Calculated properties

crystal & space group & case & experiment & theory & remark & volume per atom [Å^3/atom] \\
\hline
c-Zr3N4 & I-43d & - & volume = 10.94 Å³/atom (diffraction) & DFT-PBE & - & 11.2 \\
Pt2Mo-type VNi2 & #71 & -3% uniaxial deformation along [010] & unstrained VNi2 (Immm): volume = 11.57 Å³/atom (diffraction) & DFT-PBEsol & - & 10.9 \\
Ca2SO & P4/mmm & - & - & DFT-PBE & - & 19.2 \\
CoNi2Si6 & #71 & +2% uniaxial deformation along [010] & - & GFN1-xTB (tight binding) & - & 14.4 \\
YbAu2In & Fm-3m & +1.5% biaxial strain in the (111) plane & unstrained YbAu2In (Fm-3m): volume = 20.18 Å³/atom (diffraction) & CHGNet 0.3.0 (machine-learned potential) & - & 21.6 \\
Co2HfGa2 & #139 & +2% uniaxial deformation along [001] & - & SevenNet-l3i5 (machine-learned potential) & - & 14.7 \\
ordered MgS0.6Se0.4 & #119 & - & - & DFT-r2SCAN & - & 24.0 \\
Y2CdP2Br2 & #160 & (0001) in-plane biaxial strain of +1.5% & - & DFT-r2SCAN & - & 29.9 \\
cubic GeS & #225 & pressurized to 5 GPa & GeS (Pnma) at ambient pressure: volume = 20.48 Å³/atom (diffraction) & DFT (LDA) & - & 17.4 \\
HfSnO4 & #65 & - & - & DFT-PBE & - & 12.7 \\
Ga3NSb2 & #44 & - & - & DFT-PBE & - & 22.6 \\
ordered In0.5Al0.5Sb & #156 & - & - & DFT-PBE & - & 33.1 \\
NiSi & #59 & (100) in-plane biaxial strain of +2.4% & unstrained NiSi (Pnma): volume = 12.10 Å³/atom (diffraction) & PET-MAD-S 1.6 (machine-learned potential) & - & 11.4 \\
Ga2AlSbAs2 & #119 & - & - & DFT-r2SCAN & - & 24.8 \\
HfMoWTiO8 & Pm & - & - & AM05 & - & 11.4 \\
Lu2NiAlO6 & #123 & pressurized to 4.5 GPa & - & PET-OMat-S (machine-learned potential) & - & 9.9 \\
Li2VSe2 & #115 & - & - & DFT-PBE & - & 21.5 \\
argutite (GeO2) & - & initially in the rutile phase & volume = 9.21 Å³/atom (diffraction) & PBE+D3(BJ) & - & 9.6 \\
NaCl-type InTe & - & (001) in-plane biaxial strain of -1.2% & unstrained InTe (Fm-3m): volume = 29.22 Å³/atom (diffraction) & DFT-PBEsol & - & 28.8 \\
BaSi2 & #191 & - & volume = 26.87 Å³/atom (diffraction) & DFT-r2SCAN & - & 25.0 \\
Pt2BeAg & Fm-3m & - & - & DFT-PBEsol & - & 13.9 \\
Na2HgGeO4 & #25 & - & - & DFT-PBEsol & - & 11.9 \\
FeBr2 & #136 & - & FeBr2 (P-3m1): volume = 25.63 Å³/atom (293 K, diffraction) & DFT-PBE & not the ground state & 25.4 \\
K2Br3 & #167 & pressurized to 2 GPa & - & DFT-PBEsol & - & 30.3 \\
In5AlSb6 & #8 & - & - & PET-OMat-S (machine-learned potential) & - & 35.4 \\
AgScSe2 & #141 & +2% uniaxial deformation along [110] & - & DFT-PBE & - & 22.7 \\
PtNiGe2 & #26 & (001) in-plane biaxial strain of +2.4% & - & DFT-PBEsol & - & 15.3 \\
ordered WSe1.75Te0.25 & #156 & (0001) in-plane biaxial strain of -3.6% & - & GFN1-xTB (tight binding) & - & 17.7 \\
Au4NI & #119 & - & - & DFT-r2SCAN & - & 20.0 \\
Sb2Te3 & Pnma & - & Sb2Te3 (R-3m): volume = 31.24 Å³/atom (diffraction) & PBE+D3(BJ) & - & 31.7 \\
Sn3Ge2Si & #8 & - & - & LAK & - & 29.8 \\
LaBiAl2O6 & #121 & +0.75% uniaxial deformation along [100] & - & PET-OMat-S (machine-learned potential) & - & 11.1 \\